* SnGeO4 [Pmn21, no. 31], +2% uniaxial strain along [100], other dimensions held: mBJ mean electron mass 0.25 m_e
* GaAlAs2 [P3m1, no. 156], at 0.5 GPa: MS2 mean electron mass 0.09 m_e
* Zn5S2Se3 [I-4m2], +1.5% biaxial strain in the (100) plane: GGA-PBE volume 23 Å³/atom
* CoPtGeSi [P21, no. 4], +1.2% uniaxial strain along [100]: GGA-PBE computed band gap 0.0 eV
* YLaAl2O6 [R3, no. 146]: r²SCAN computed smallest direct gap 4.775 eV
* W3MoSe8 [Imm2], +0.5% biaxial strain in the (001) plane: r2SCAN+rVV10 (remark: doubtful) mean electron mass 0.49 m_e
* Bi2O2Te [I4/mmm, no. 139]: PET-MAD-S 1.6 (machine-learned potential) volume 20 Å³/atom
* CuCoPtNi [Pmmm]: LDA volume 12 Å³/atom
* hexagonal-diamond Ge, at 4.5 GPa: AM05 lowest optical phonon at the zone centre (negative if imaginary) 43.70 cm⁻¹
* TiGa3O6 [R3]: PW91 (remark: doubtful: it includes the strain energy of another functional's geometry) energy of formation -2.1 eV/atom
* fcc Ca [Fm-3m], at 8 GPa: r²SCAN computed band gap 0.0 eV; vs experiment: Ca (fcc, Fm-3m) at ambient pressure: band gap 0 eV (a metal, no gap)
* SnSi4Ge5 [R3m, no. 160]: GGA-PBEsol lattice constant a 3.990 Å, lattice constant c 49.10 Å, density 4.372 g/cm³, mean distance to the nearest neighbour 2.414 Å, shortest distance from Sn to its first shell of neighbours 2.541 Å, longest distance from Sn to its first shell of neighbours 2.635 Å
* K2NiF4-type Sr2ZrO4: GGA-PBE hole mass (harmonic mean over directions) 1.529 m_e
* WB4 [Immm], +1.5% biaxial strain in the (001) plane: MACE-MPA-0 (machine-learned potential) volume 9 Å³/atom; vs experiment: unstrained WB4 (P63/mmc): volume 7.42 Å³/atom (diffraction)
* In2TeSe [R3m, no. 160]: r2SCAN+D3(BJ) lattice constant a 4.174 Å, lattice constant c 25.95 Å, density 5.550 g/cm³, mean distance to the nearest neighbour 2.742 Å, shortest distance from Se to its first shell of neighbours 2.686 Å, longest distance from Se to its first shell of neighbours 2.686 Å
* Al2AsSb [P4/mmm, no. 123], at 2 GPa: LDA (remark: doubtful) mean Fermi velocity 6.298 10⁵ m/s
* Fe3SeO6 [R3, no. 146]: PET-OMat-S (machine-learned potential) volume 11 Å³/atom
* Mn2AgTe4 [Fd-3m, no. 227]: PET-OMat-S (machine-learned potential) volume 28 Å³/atom
* InVP2Br2 [P-6m2, no. 187], -0.5% biaxial strain in the (0001) plane: PBE+D3(BJ) density of states within about 0.2 eV of the Fermi level 0.575 states/eV per atom, energy relative to the unstrained cell 0.505 meV/atom, mean in-plane stress, positive in tension -0.637 GPa
* SnGe [P3m1, no. 156]: r²SCAN energy of formation 0.1 eV/atom
* Sn4S7Se [Pm, no. 6], +3% uniaxial strain along [100]: SevenNet-l3i5+D3(BJ) (machine-learned potential) energy relative to the unstrained cell 5.738 meV/atom, uniaxial stress, positive in tension 2.581 GPa
* LuFe6Ge3Si3 [P-6m2, no. 187], +2.4% uniaxial strain along [0001]: GGA-PBEsol mean transverse strain -0.455 %
* Sc3Al2N5 [C2/m, no. 12], +3% biaxial strain in the (100) plane: GGA-PBEsol mean electron mass 0.34 m_e
* HfTiZr2O8 [C222, no. 21]: GGA-PBE (remark: doubtful) hole mass (harmonic mean over directions) 2.977 m_e